{"formula": "FeIrMn2", "sg": "Fm-3m", "xc": "SevenNet-0 (machine-learned potential)", "frequency of the lowest Γ-point optical mode (negative values denote imaginary frequencies) [1/cm]": 96.46}
{"formula": "C15 ZrV2", "sg": "Fd-3m", "case": "+2.4% biaxial strain in the (001) plane", "xc": "MACE-MPA-0 (machine-learned potential)", "frequency of the lowest Γ-point optical mode (negative values denote imaginary frequencies) [1/cm]": -46.89}
{"formula": "ZnSiO3", "sg": "C2/m", "xc": "LDA", "frequency of the lowest Γ-point optical mode (negative values denote imaginary frequencies) [1/cm]": 47.76}
{"formula": "α-Zr", "case": "+2% uniaxial strain along [11-20], other dimensions held", "xc": "PBE", "frequency of the lowest Γ-point optical mode (negative values denote imaginary frequencies) [1/cm]": 77.42}
{"formula": "K2HgTiTe4", "sg": "I-42m", "case": "-4.5% biaxial strain in the (001) plane", "xc": "PBE", "frequency of the lowest Γ-point optical mode (negative values denote imaginary frequencies) [1/cm]": 30.34}
{"formula": "InAlO3", "sg": "C2/m", "xc": "SevenNet-0 (machine-learned potential)", "frequency of the lowest Γ-point optical mode (negative values denote imaginary frequencies) [1/cm]": -78.21}
{"formula": "Ge3Si", "sg": "P-4m2", "xc": "PET-OMat-S (machine-learned potential)", "frequency of the lowest Γ-point optical mode (negative values denote imaginary frequencies) [1/cm]": 88.36}
{"formula": "Tl2SiF6", "sg": "Fm-3m", "case": "-1% biaxial strain in the (111) plane", "xc": "PBEsol", "frequency of the lowest Γ-point optical mode (negative values denote imaginary frequencies) [1/cm]": 43.39, "⟨ε_∞⟩": 2.667, "static refractive index n(0) averaged over directions": 1.633, "birefringence (n_e − n_o)": -0.002, "experiment": "unstrained Tl2SiF6 (Fm-3m): refractive index = 1.546 (powder, at 589 nm, grain immersion in white light)"}
{"formula": "TiNbO4", "sg": "P21", "xc": "MACE-MPA-0 (machine-learned potential)", "frequency of the lowest Γ-point optical mode (negative values denote imaginary frequencies) [1/cm]": 97.60}
{"formula": "TiVSi4", "sg": "Amm2", "xc": "SevenNet-0 (machine-learned potential)", "frequency of the lowest Γ-point optical mode (negative values denote imaginary frequencies) [1/cm]": 122.1}
{"formula": "rock-salt RbF", "sg": "Fm-3m", "case": "-1% biaxial strain in the (110) plane", "xc": "PBE", "frequency of the lowest Γ-point optical mode (negative values denote imaginary frequencies) [1/cm]": 131.8}
{"formula": "SnSi3C2Ge2", "sg": "P3m1", "xc": "GFN1-xTB (tight binding)", "frequency of the lowest Γ-point optical mode (negative values denote imaginary frequencies) [1/cm]": 48.60}
{"formula": "ScV", "sg": "R-3m", "xc": "MACE-MPA-0 (machine-learned potential)", "frequency of the lowest Γ-point optical mode (negative values denote imaginary frequencies) [1/cm]": 33.09}
{"formula": "AsSbO4", "sg": "Pnna", "xc": "PBE", "frequency of the lowest Γ-point optical mode (negative values denote imaginary frequencies) [1/cm]": -78.53}
{"formula": "In4Al2P3As3", "sg": "P3m1", "xc": "PBE", "frequency of the lowest Γ-point optical mode (negative values denote imaginary frequencies) [1/cm]": 33.44}
{"formula": "ordered Sn0.5Si0.5O2", "sg": "P21", "xc": "MACE-MPA-0 (machine-learned potential)", "frequency of the lowest Γ-point optical mode (negative values denote imaginary frequencies) [1/cm]": 82.39}